* trigonal Bi₇Cu₂LiSb₂ (P3m1): r²SCAN+rVV10 total magnetic moment per atom 0.00 μ_B/atom
* FeNiSi4 (P4/mmm): isotropic Eliashberg theory in r²SCAN isotropic Eliashberg Tc 0.8 K
* orthorhombic TiGe₃O₈ (Cmmm): HSE06 computed Eg^dir 3.73 eV, computed band gap in the presence of spin-orbit coupling 3.49 eV
* NiO (Fm-3m): PBEsol, harmonic lowest Γ-point optical phonon frequency (PBEsol, negative if imaginary) 323 cm-1, PBEsol maximum zone-center phonon frequency without the nonanalytic term 373 cm-1, minimum phonon wavenumber over wave vectors that double the unit cell (DFT-PBEsol, negative when imaginary) 163 cm-1, GGA-PBEsol frequency of the leading phonon instability (negative, 0 if absent) 0 cm-1, maximum phonon frequency (PBEsol) 439 cm-1, ⟨ωph⟩ from PBEsol 281 cm-1 [lab value: highest zone-centre phonon 399 cm⁻¹ (at room temperature, by infrared reflectivity, on a single crystal)]
* tetragonal lithium indium ditelluride (LiInTe₂) (I4̄2d), temperature: 300: Boltzmann equation in PET-MAD, on a structure that the potential relaxed and DFT didn't fractional contribution of the wave-like channel to κph at T = 300 K from the BTE using a machine-learning potential (MLP) 1.38 %, MLIP-BTE ratio of four-phonon to total scattering for heat-conducting modes at T = 300 K 22.3 %, Λ50 at 300 K (phonon BTE, MLIP) 121.4 nm, κph(300 K) along a from Boltzmann transport with a machine-learned force field 4.31 W/mK, κ_lat along the b axis at 300 K from the phonon Boltzmann equation with a machine-learned potential 4.31 W/mK, lattice thermal conductivity κL in the c direction at 300 K from the phonon BTE with a machine learning interatomic potential 5.80 W/mK
* cubic Sc₃O₄ (Pm3̄m): r2SCAN atomic volume 11.5 Å3/atom
* BeB38As38Te (P3), temperature: 300: r2SCAN Γ_4ph/Γ_total of heat-carrying phonons at 300 K (r2SCAN, BTE) 20.5 %, thermal-conductivity-weighted median phonon mean free path at 300 K from r2SCAN BTE calculations 492.2 nm
* B2 AgMg: r2SCAN mass density 6.09 g/cc, E_compound − E_competing phases -29 meV atom⁻¹, E_coh per atom 2.50 eV/atom, electronic DOS g(EF) 0.27 per eV per atom [lab value: density 6.042 g/cm³ (single crystal, 298 K)]